First-principles data

Formula; Symmetry; System; observed; Method; Remark; Result
ferroelectric LiNbO3; R3c; Bi substituting for Li, 1 in 8; undoped LiNbO3 (R3c): optical gap = 3.85 eV (optical absorption); PBEsol0; doubtful: the moment doesn't fit the electron count, so bands are partly filled on this k-mesh; "calculated widest gap near the Fermi level 3.344 eV; calculated gap between filled and empty levels 0.000 eV; net spin moment of the cell 0.750 μB; largest spin moment on one atom 0.169 μB"
K2NaCoN6O12; Fm-3; neutral H interstitial, 44-atom supercell; -; r²SCAN+rVV10; doubtful; calculated widest gap near the Fermi level 1.471 eV
cubic perovskite SrTiO3; -; Co-for-Ti substitution, 1/8 substitution; undoped SrTiO3 (Pm-3m): band gap = 3.24 eV (powder, diffuse reflectance); DFT (r2SCAN); doubtful: the cell's symmetry or starting geometry may have kept it from a lower structure; "calculated widest gap near the Fermi level 1.124 eV; calculated gap between filled and empty levels 0.000 eV"
MgCd2Hg4Te7; P1; Ag-for-Hg substitution (site 2 of 4), 1/8 substitution; -; hybrid DFT (HSE06); -; "calculated widest gap near the Fermi level 0.765 eV; calculated gap between filled and empty levels 0.000 eV"
MoOCl3; P21/c; Nb substituting for Mo, 1 in 8; -; PBEsol0; -; "calculated widest gap near the Fermi level 3.246 eV; calculated gap between filled and empty levels 3.246 eV; net spin moment of the cell 7 μB; largest spin moment on one atom 0.465 μB"
Ge3Si11; Cm; Mg-for-Si substitution (site 4 of 11), with 4.55% magnesium; -; hybrid DFT (HSE06); -; "calculated widest gap near the Fermi level 0.322 eV; calculated gap between filled and empty levels 0.000 eV"
LiLa2AuO2Te2; P-4m2; -; -; DFT (r2SCAN); -; "calculated widest gap near the Fermi level 1.544 eV; calculated gap between filled and empty levels 1.544 eV"
ZrTi3O8; P-4m2; neutral vacancy on the Ti sublattice (site 1 of 2), 48-atom supercell; -; hybrid DFT (HSE06); doubtful; calculated widest gap near the Fermi level 1.057 eV